Formula; Symmetry; Case; measured; Functional; Volume [Å³/atom]
NdZnSb2; P4/nmm; -; -; r2SCAN+rVV10; 25
SiC; P42/mnm; -; SiC (R3m): volume = 10.35 Å³/atom (diffraction); PBE; 11
CaMgP2S6; R3; -; -; r²SCAN; 23
NiFeF6; C2/c; -; -; r2SCAN+U; 16
ordered CsIn0.5Ga0.5Br3; Fm-3m; -; -; r²SCAN; 36
AlB2-type zirconium diboride; -; -; volume = 10.18 Å³/atom (diffraction); r²SCAN; 10
Y4InN5; R-3m; -; -; r²SCAN; 14
FeRhAs; Pnma; -; -; r²SCAN; 14
TaS2; P63/mmc; no spin; TaS2 (P63/mmc): volume = 19.18 Å³/atom (diffraction); PBE; 23
CsNpO4; P4/mmm; -; -; PBE; 20
zirconium nitride chloride; R-3m; -; volume = 17.29 Å³/atom (diffraction); r2SCAN+D4; 18
LiAgGa2S4; I-4; -; -; PBE; 21
CsCoO2; C2/c; -; -; r2SCAN+U; 20
Ag3W4O13; I4/mmm; -; -; r²SCAN; 12
RbCuBr4; C2/c; -; -; r2SCAN+rVV10; 31
Ga2Sn5S11; P-3m1; -; -; r²SCAN; 24
Ni2V4O13; P-1; -; -; r2SCAN+U; 14
KMoF6; P42/mcm; -; -; PBE; 18
BeCr2O7; I-4; -; -; r2SCAN+U; 22
Ca2YN2; P-3m1; -; -; r²SCAN; 20
V5O4(PO4)2; P-1; -; -; r2SCAN+rVV10; 10
Rb2CrF6; P63mc; -; Rb2CrF6 (Fm-3m): volume = 17.20 Å³/atom (diffraction); r2SCAN+rVV10; 16
strontium carbide-II; C2/c; -; volume = 19.25 Å³/atom (diffraction); HSE06; 19
KSrPdSb; Ama2; -; -; r²SCAN; 30
CsGaTe2; I-42d; -; CsGaTe2 (C2/c): volume = 38.40 Å³/atom (diffraction); r²SCAN; 40
Lu6WO12; R-3; -; -; PBE; 13
AgInTe2; Pma2; -; AgInTe2 (I-42d): volume = 33.02 Å³/atom (diffraction); r2SCAN+rVV10; 34
RbPtTl3; Pm-3m; -; -; r²SCAN; 32
sodium orthoborate; P-1; -; Na3BO3 (P21/c): volume = 12.18 Å³/atom (diffraction); r²SCAN; 12
orthorhombic zinc tin nitride; Pna21; -; -; r²SCAN; 14
Ca2LaP2; I4mm; -; -; r²SCAN; 31
CePtSb; P63mc; -; -; r²SCAN; 25